Calculated properties

hexagonal LuCuGe (P6<sub>3</sub>mc), NSP calculation by r²SCAN+rVV10 → mass per unit volume 9.89 g/cm³, cohesive energy per atom 4.99 eV per atom, electronic density of states at the Fermi level N(E<sub>F</sub>) 0.116 per eV per atom
cubic Fe<sub>6</sub>Al<sub>2</sub>C (Fm-3m) by PBEsol → shear modulus 49 GPa, Young modulus 136 GPa
orthorhombic MnFeB (Fddd) by r2SCAN (remark: the magnetic order is undecided) → total magnetic moment per atom 1.65 Bohr magnetons per atom
monoclinic LiAlHO (P2/m) by r²SCAN+rVV10 → volume per atom 11.3 Å³/atom
In2GeTe4 (P1) by r²SCAN+rVV10 → computed band gap 0.87 eV
Mg2(CH2O2N)(BO3) (Ama2), (010) surface by r²SCAN+rVV10 → specific surface energy 0.53 J/m²
Sn2Sb2O5 (Cmc21) by r²SCAN+rVV10 → mass per unit volume 6.76 g/cm³, energy relative to competing phases 61 meV/atom, cohesive energy per atom 4.48 eV per atom, electronic density of states at the Fermi level N(E<sub>F</sub>) 0.08 per eV per atom
triclinic MgZr<sub>3</sub>O<sub>4</sub>N<sub>2</sub> (P1) by r2SCAN → enthalpy of formation -2.81 eV per atom
triclinic VAsO<sub>5</sub> (P1) by r2SCAN → energy relative to competing phases 193 meV/atom
triclinic C<sub>14</sub>H<sub>6</sub>N<sub>6</sub>Se (P-1) by HSE06 → computed direct gap E<sub>g</sub>^dir 1.14 eV
orthorhombic CsMgCrF<sub>6</sub> (Imma) by r²SCAN+U → shear modulus 37 GPa, Young modulus 93 GPa
trigonal Ru<sub>3</sub>Pd (P-3m1) by r2SCAN (remark: the magnetic order is undecided) → maximum on-site magnetic moment 0.43 μ_B, μ_0M_s 0.08 T, magnitude of the spin polarization at the Fermi level 23 %, E(lowest non-FM order) − E(FM) 0.0 meV per magnetic atom
cubic CsBaLaIrO<sub>6</sub> (F-43m) by r2SCAN → enthalpy of formation -2.20 eV per atom
tetragonal FeHfZrS<sub>5</sub> (P4/nmm) by r²SCAN+rVV10 → total magnetic moment per atom 0.04 Bohr magnetons per atom
monoclinic Li<sub>5</sub>N (C2/m), NSP calculation by r2SCAN → volume per atom 13.7 Å³/atom
monoclinic YRuO<sub>4</sub> (P2/c) by HSE06 → computed band gap 2.52 eV
perovskite CaMoO<sub>3</sub> by r²SCAN+U → shear modulus 83 GPa, Young modulus 217 GPa
orthorhombic Cu<sub>7</sub>O<sub>3</sub> (Pmmm) by r2SCAN → computed band gap 0.00 eV
Ag2CuPO4 (P21/c) by r²SCAN+rVV10 → total magnetic moment per atom 0.00 Bohr magnetons per atom
tetragonal NdCoSb<sub>2</sub> (P4/nmm) by r2SCAN (remark: 4f moments left out) → total magnetic moment per atom 0.00 Bohr magnetons per atom
monoclinic BiFe<sub>3</sub>O<sub>6</sub> (Pm) by r²SCAN+U+rVV10 → maximum on-site magnetic moment 3.97 μ_B, μ_0M_s 0.00 T, E(lowest non-FM order) − E(FM) -207 meV per magnetic atom
orthorhombic YBi<sub>2</sub>SbO<sub>7</sub> (Amm2), NSP calculation by r2SCAN → mass per unit volume 7.92 g/cm³, cohesive energy per atom 4.82 eV per atom
tetragonal Y<sub>2</sub>Se<sub>3</sub> (P4<sub>2</sub>/nmc) by r²SCAN+rVV10 → volume per atom 25.2 Å³/atom
monoclinic LaPd<sub>6</sub>Si<sub>3</sub> (P2<sub>1</sub>/c) by r2SCAN → volume per atom 16.6 Å³/atom
Cu3Au-type VPt<sub>3</sub> by LDA → mass per unit volume 18.62 g/cm³, electronic density of states at the Fermi level N(E<sub>F</sub>) 1.07 per eV per atom
NiAs-type NiBi (P6<sub>3</sub>/mmc) by r²SCAN+rVV10 → total magnetic moment per atom 0.00 Bohr magnetons per atom
monoclinic BaY<sub>2</sub>TiO<sub>6</sub> (C2/m) by r2SCAN → enthalpy of formation -3.54 eV per atom
ZnAl2Se4 (Imma) by HSE06 → computed band gap 1.50 eV; vs expt.: ZnAl2Se4 (I-4): band gap = 3.5 eV (single crystal, 298 K)
Ni8MnAlO8(BO3)2 (Pm) by HSE06 → enthalpy of formation -1.87 eV per atom
monoclinic AuGa<sub>3</sub>O<sub>6</sub> (P2/m) by HSE06 → volume per atom 12.9 Å³/atom
rhombohedral BiNiO<sub>3</sub> (R3) by r²SCAN+U → maximum on-site magnetic moment 1.67 μ_B, μ_0M_s 0.00 T, E(lowest non-FM order) − E(FM) -51 meV per magnetic atom; vs expt.: BiNiO3 (P-1): ordered moment = 1.76 μB (for Ni, 5 K, neutron powder diffraction)
monoclinic ZrCoPd<sub>2</sub> (Pm) by r2SCAN → enthalpy of formation -0.55 eV per atom